crystal, symmetry, system, theory, remark, result, expt.
AlInO3(10-10) slab, No. 194, 11.3 Å thick film, DFT-PBE, doubtful: it includes the strain energy of another functional's geometry, surface energy 0.88 J m⁻², -
α-germanium(II) selenide, -, "atomically thin sheet, 3-layer stack", HSE06@PBE, -, ionization energy 4.82 eV, "GeSe (orthorhombic layered, Pnma): ionisation energy 5.48 eV (XPS)"
AgCu(11-20) slab, No. 166, 8.3 Å thick film, DFT-PBEsol, -, E_vac − E_F 4.37 eV, -
ordered Mg0.5Zn1.5SnO4, No. 166, -, MACE-MPA-0 (machine-learned potential), -, mean atomic volume 11.9 Å³/atom, -
CdSSe2Zn2(0 1 0) slab, No. 8, 4.1 Å thick film, DFT-PBE, -, surface energy 0.23 J m⁻², -
Zr2S3Te, P3m1, under +3% of biaxial strain in the (0001) plane (on the ordered crystal's own axes), DFT (LDA), "doubtful: the average over energy may be far from the value at the Fermi level itself, and can even change the other way", N(E) within ~0.4 eV of E_F 0.528 states/eV per atom, -
OZr3, No. 167, "C incorporated on the O sublattice, 1 out of 8", MACE-MPA-0 (machine-learned potential), -, energy of substitution 4.16 eV, -
ordered Cs0.5K0.5CdCl3, No. 225, -, MACE-MPA-0 (machine-learned potential), -, bulk modulus 26 GPa, -
titanium(IV) selenide (TiSe2), -, "Zr incorporated on the Ti sublattice in a sheet, 1 out of 12", DFT (r2SCAN), -, ionization energy 5.45 eV, -
Hf2S6Ti, No. 12, "atomically thin sheet, 2-layer stack", DFT (r2SCAN), -, computed bandgap energy 0.77 eV, -
Ni7Pt, No. 12, -, PET-OMat-S (machine-learned potential), -, VRH shear modulus G 91.17 GPa; polycrystalline Young's modulus (Hill) 238.4 GPa, -
Sn2GeSeTe2, P3m1, "neutral Ge vacancy, 24-atom cell, from the pure elements", PET-MAD-S 1.6 (machine-learned potential), -, energy of formation 0.05 eV, -
Fe2Ni, P-3m1, "(10-11) surface, 4.0 Å film", DFT-PBEsol, -, mean distance to the closest neighbouring atom 2.358 Å; slab thickness between the outermost nuclei 1.936 Å; smallest interatomic separation 2.358 Å, -
ordered Sn0.25Ge0.25Si0.5O2, No. 5, -, MACE-MPA-0 (machine-learned potential), -, VRH shear modulus G 24.58 GPa; polycrystalline Young's modulus (Hill) 50.38 GPa; highest zone-center phonon frequency of the computed cell 1042 cm-1; formation energy referenced to the C2221 phases of SnSiO4 and GeSiO4 -0.806 meV atom⁻¹, -
ε-dititanium nitride(0 0 1) slab, No. 136, 7.5 Å thick film, DFT (LDA), -, E_vac − E_F 3.15 eV, -
anatase TiO2, I41/amd, "(110) surface, 4.0 Å film", Buckingham (force field), -, surface energy 2.25 J m⁻², "TiO2 (anatase, I41/amd): mean surface energy 0.74 J/m² (anhydrous surface)"
AlGeNa3Se(0 1 0) slab, No. 46, 6.9 Å thick film, HSE06@PBE, -, computed bandgap energy 1.04 eV, -
TiW, No. 11, -, DFT-PBEsol, -, lattice parameter a 2.746 Å; unit-cell parameter b 4.463 Å; cell parameter along the c axis 5.228 Å; density ρ 12.22 g/cc; mean distance to the closest neighbouring atom 2.695 Å; conventional unit-cell parameter β 100.7 degrees, -
ordered Mg0.2Zn0.8O, No. 139, "Ga incorporated on the Zn sublattice (site 2 of 2), 1 out of 20", DFT (r2SCAN), doubtful, energy of substitution 0.78 eV, -
InGaAlP3, Cm, -, DFT-PBEsol, -, mean atomic volume 21.8 Å³/atom, -
Ba2O3Pd(1 0 0) slab, No. 71, 3.9 Å thick film, DFT (r2SCAN), -, ionization energy 1.70 eV, -
fcc nickel(1 1 0) slab, -, 18.4 Å thick film, DFT-PBEsol, -, surface energy 2.70 J m⁻², Ni (Fm-3m): mean surface energy 1.86 J/m² (in ultra high vacuum or helium)
niobium monophosphide (NbP), No. 109, "(1 1 0) surface, 3.5 Å thick film", DFT-PBEsol, -, E_vac − E_F 4.35 eV, -
InN3SiZn, No. 9, -, DFT (r2SCAN), -, mean In–neighbor distance (5 nearest neighbors) 2.330 Å, -
RhPt, R-3m, -, DFT-PBE, -, N(E) within ~0.2 eV of E_F 1.783 states/eV per atom; average Fermi velocity 4.063 10⁵ m/s, -
AsCuSiZr, No. 129, -, WC, -, N(E) within ~0.4 eV of E_F 0.203 states/eV per atom, -
ordered ZnTe0.5Se0.5, No. 115, -, DFT (r2SCAN), -, formation energy referenced to the F-43m phases of ZnSe and ZnTe 25.26 meV atom⁻¹, -
ordered SnPI0.5Br0.5, No. 8, -, GLLB-SC, doubtful, direction-averaged hole mass m_h (harmonic mean) 0.612 mₑ, -
Cs2PbSnI6, P4/mmm, -, PET-OMat-S (machine-learned potential), -, mean atomic volume 51.1 Å³/atom, -
MgZnSe2, P63mc, "(10-10) surface, 3.6 Å film", DFT-PBE, -, mean distance to the closest neighbouring atom 2.427 Å; slab thickness between the outermost nuclei 2.476 Å; smallest interatomic separation 2.390 Å, -
orthorhombic perovskite strontium zirconium trioxide(1 0 0) slab, No. 62, 5.8 Å thick film, optB88-vdW, doubtful: it includes the strain energy of another functional's geometry, surface energy 1.41 J m⁻², -
BaCuP, No. 194, "neutral Ba-site vacancy, 24-atom supercell", RPBE, "doubtful: the average over energy may be far from the value at the Fermi level itself, and can even change the other way", N(E) within ~0.4 eV of E_F 0.258 states/eV per atom, -